First-principles data

When MoV4 [R-3m] (at 4 GPa) is calculated with AM05, the volume per atom is 13 Å³ per atom. We ran r2SCAN+D3(BJ) on beta-oxalic acid (at 3 GPa) (remark: without LO-TO splitting) and found that its ω_max(Γ) is 2782 1/cm. When GaMoNbSc [Cmm2] is calculated with HSE03, the calculated Eg is 0.0 eV. When ZnP2 (P43212) is measured, the volume is 19.99 Å³/atom (diffraction). We ran DFT (LDA) on alpha-zinc diphosphide [P43212] and found that its volume per atom is 19 Å³ per atom.